Simulation summary

[DFT (r2SCAN)] La2YSbO7 [Imma]: volume = 14.6 Å³ per atom
[DFT (r2SCAN)] Sc3Co4Si4 [Immm]: volume = 14.2 Å³ per atom
[DFT (r2SCAN)] Ho4FeGa12 [Im-3m]: volume = 18.1 Å³ per atom [experiment: volume = 18.11 Å³/atom (298 K, diffraction)]
[DFT (r2SCAN)] HfNbFe2 [P4/mmm]: volume = 15.0 Å³ per atom
[r2SCAN+rVV10] Fr2SiAs2 [Ibam]: volume = 36.5 Å³ per atom
[r2SCAN+rVV10] K2Sc2NpS6 [C2/m]: volume = 25.6 Å³ per atom
[r2SCAN+U+rVV10] K2CoI3Br [P21/m]: volume = 38.2 Å³ per atom
[r2SCAN+rVV10] Cs2AlCl5 [P21/c]: volume = 33.3 Å³ per atom
[DFT (r2SCAN)] LuRuGe [Pnma]: volume = 17.8 Å³ per atom [experiment: volume = 17.81 Å³/atom (diffraction)]
[DFT (r2SCAN)] CaB12 [Fm-3m]: volume = 8.1 Å³ per atom
[DFT (r2SCAN)] NbRhAuZn [P4mm]: volume = 15.5 Å³ per atom
[r2SCAN+U] BaGdCuO2(BO3) [P4bm]: volume = 12.4 Å³ per atom
[DFT (r2SCAN)] Ca3GaN3 [Cmce]: volume = 14.6 Å³ per atom
[DFT (r2SCAN)] NiPd4Cu [P4/mmm]: volume = 13.7 Å³ per atom
[DFT (r2SCAN)] AgAu4Sb [Cmmm]: volume = 18.9 Å³ per atom
[r2SCAN+rVV10] Ba4AgAl [P4/mmm]: volume = 43.8 Å³ per atom
[DFT (r2SCAN)] cadmium metavanadate (CdV2O6) [C2/m]: volume = 13.6 Å³ per atom [experiment: volume = 12.01 Å³/atom (diffraction)]
[DFT (r2SCAN)] MoIr5 [P-62m]: volume = 14.3 Å³ per atom
[DFT (r2SCAN)] La2NSeF [C2/m]: volume = 22.1 Å³ per atom
[DFT (r2SCAN)] Hf2FePdCu2Al2 [P-4m2]: volume = 15.0 Å³ per atom
[r2SCAN+U] CaCrF5 [P21/c]: volume = 13.8 Å³ per atom [experiment: CaCrF5 (C2/c): volume = 14.11 Å³/atom (diffraction)]
[DFT (r2SCAN)] BaSrPt2Ga4 [Amm2]: volume = 22.8 Å³ per atom
[DFT (r2SCAN)] CaNi8In3 [R3m]: volume = 13.9 Å³ per atom
[DFT (r2SCAN)] Nb3AuN [Cmcm]: volume = 15.3 Å³ per atom
[DFT (r2SCAN)] La3PtN [Pnma]: volume = 24.8 Å³ per atom
[DFT (r2SCAN)] CaPt3Ga4 [P4/mmm]: volume = 18.5 Å³ per atom
[DFT (r2SCAN)] CaGa [I4/mmm]: volume = 24.0 Å³ per atom
[DFT (r2SCAN)] Li2MnSiS4 [I-4]: volume = 20.0 Å³ per atom
[r2SCAN+rVV10] TlGaPaCl6 [P-31c]: volume = 32.9 Å³ per atom
[DFT (r2SCAN)] FeCoGaAl [I-4m2]: volume = 12.0 Å³ per atom
[DFT (r2SCAN)] LaNiPdGa [P-3m1]: volume = 19.5 Å³ per atom
[DFT (r2SCAN)] Sc5Sb2As [Pnma]: volume = 22.0 Å³ per atom